Computed values

According to PBEsol, AgIn (space group C2/m) (+3% biaxial strain in the (001) plane) (remark: without LO-TO splitting) has a highest zone-center phonon of 160 cm-1. According to MACE-MPA-0 (machine-learned potential), BaCaTi$_2$O$_6$ (space group P4mm) (remark: without LO-TO splitting) has a highest zone-center phonon of 741 cm-1. At the PET-MAD-S 1.6 (machine-learned potential) level, ordered W$_{0.125}$Mo$_{0.875}$ (space group P2/m) (remark: without LO-TO splitting) shows a highest zone-center phonon of 226 cm-1. At the r²SCAN level, breithauptite (NiSb) (uniaxial strain ∥ [0001]: +1%) (remark: without LO-TO splitting) shows a highest zone-center phonon of 245 cm-1. At the PBEsol level, natisite-type Li$_2$TiSiO$_5$ (biaxial ε$_∥$ = +0.75%, (001) plane) (remark: without LO-TO splitting) shows a highest zone-center phonon of 976 cm-1. According to AM05, BaGeO$_3$ (space group Amm2) (remark: without LO-TO splitting) has a highest zone-center phonon of 720 cm-1. At the PBEsol level, ordered Sn$_{0.5}$Si$_{0.5}$C (space group P3m1) (remark: without LO-TO splitting) shows a highest zone-center phonon of 794 cm-1. At the GFN1-xTB (tight binding) level, BN (space group Fmm2) (biaxial ε$_∥$ = +4.5%, (010) plane) (remark: without LO-TO splitting) shows a highest zone-center phonon of 1008 cm-1. Experiment gives unstrained BN (hexagonal, AA' stacking, P63/mmc) a highest zone-centre phonon of 1367 cm⁻¹ (infrared spectroscopy). At the PET-OMAD-S (machine-learned potential) level, rock-salt GeS (space group Fm-3m) (at 15 GPa) (remark: without LO-TO splitting) shows a highest zone-center phonon of 153 cm-1. At the PET-OMAD-S (machine-learned potential) level, ordered Mg$_{0.5}$Zn$_{0.5}$O (space group Cmmm) (biaxial ε$_∥$ = -1.6%, (001) plane) (remark: without LO-TO splitting) shows a highest zone-center phonon of 603 cm-1. At the PBE level, RuNiAl$_3$ (space group I4mm) (remark: without LO-TO splitting) shows a highest zone-center phonon of 411 cm-1. According to PBEsol, TiNbRu$_2$ (space group Fm-3m) (remark: without LO-TO splitting) has a highest zone-center phonon of 218 cm-1. At the RPBE level, MgSnN$_2$ (space group P3m1) (remark: without LO-TO splitting) shows a highest zone-center phonon of 623 cm-1. At the PBE level, BaPbNb$_2$O$_6$ (space group P4/mmm) (remark: without LO-TO splitting) shows a highest zone-center phonon of 599 cm-1. According to SevenNet-l3i5 (machine-learned potential), MnFe7 (space group Cmmm) (remark: without LO-TO splitting) has a highest zone-center phonon of 279 cm-1. According to LAK, cubic LaAlO3 (space group Pm-3m) (remark: without LO-TO splitting) has a highest zone-center phonon of 655 cm-1. According to Stillinger-Weber (force field), ordered Cd$_{0.8}$Hg$_{0.2}$Te (space group R3m) (remark: without LO-TO splitting) has a highest zone-center phonon of 203 cm-1. According to MACE-MPA-0 (machine-learned potential), Fe2Co2Pt (space group R3m) (remark: without LO-TO splitting) has a highest zone-center phonon of 229 cm-1. According to PBE, NaLuTi2O6 (space group Amm2) (remark: without LO-TO splitting) has a highest zone-center phonon of 771 cm-1. At the PBEsol level, K$_2$Ag$_2$SeTe (space group P4mm) (ε$_{biax}$ = +2% in the (001) plane, all other strains zero) (remark: without LO-TO splitting) shows a highest zone-center phonon of 133 cm-1. According to MACE-MPA-0 (machine-learned potential), zinc-blende GaAs (biaxial ε$_∥$ = +3%, (001) plane) (remark: without LO-TO splitting) has a highest zone-center phonon of 238 cm-1. Experiment gives unstrained GaAs (F-43m) a highest zone-centre phonon of 268.2 cm⁻¹ (far-infrared ellipsometry). According to MACE-MPA-0 (machine-learned potential), ZnSiN$_2$ (space group R3m) (fixed ZnGeN$_2$ cell) (remark: without LO-TO splitting) has a highest zone-center phonon of 878 cm-1. According to PET-MAD-S 1.6 (machine-learned potential), Al$_2$Cu (space group P-3m1) (+1.5% strain along the [1-100] axis, no transverse cell relaxation) (remark: without LO-TO splitting) has a highest zone-center phonon of 344 cm-1. At the PET-OMat-S (machine-learned potential) level, WRu2 (space group P-3m1) (remark: without LO-TO splitting) shows a highest zone-center phonon of 206 cm-1.